orthorhombic Au1 La1 O3 [Ama2]; SevenNet-l3i5 (machine-learned potential); ΔH_f: -1.89 eV atom⁻¹
fct CoPt; EAM (force field); atomic volume: 12.9 Å3/atom [measured: volume 13.34 Å³/atom (diffraction)]
trigonal C1 Ge14 Si1 [P3m1]; TASK; theoretical electronic band gap: 0.00 eV
tetragonal Cr1 O6 S1 [P4/mmm]; LAK; atomic volume: 10.9 Å3/atom
orthorhombic N1 O3 Sr2 Ta1 [Immm], at p = 8 GPa; HSE06; unit-cell edge length a: 3.943 Å; lattice parameter b: 3.993 Å; lattice constant c: 12.43 Å; density ρ: 7.099 g/cm^3; mean nearest-neighbour distance: 2.107 Å; minimum first-shell distance around Sr: 2.391 Å
orthorhombic Fe1 Mn1 [Cmmm]; PET-OMat-S (machine-learned potential); G_Hill: 89.34 GPa; VRH-averaged elastic modulus E: 226.1 GPa; polycrystalline Poisson's ratio ν (Hill average): 0.266; longitudinal acoustic velocity (polycrystalline average): 5.830 km/s; speed of sound (shear waves, polycrystal): 3.294 km/s; Θ_D (elastic): 487.9 K
cubic F1 Li6 O5 P1 [F-43m]; r2SCAN0; theoretical electronic band gap: 8.42 eV
spinel MgTi2O4, +2.4% axial strain in the [111] direction; r2SCAN; D(E) averaged from about 0.4 eV below to about 0.4 eV above E_F: 0.601 states/eV per atom; strain energy E_s: 3.438 meV atom⁻¹; uniaxial tensile stress (negative in compression): 4.520 GPa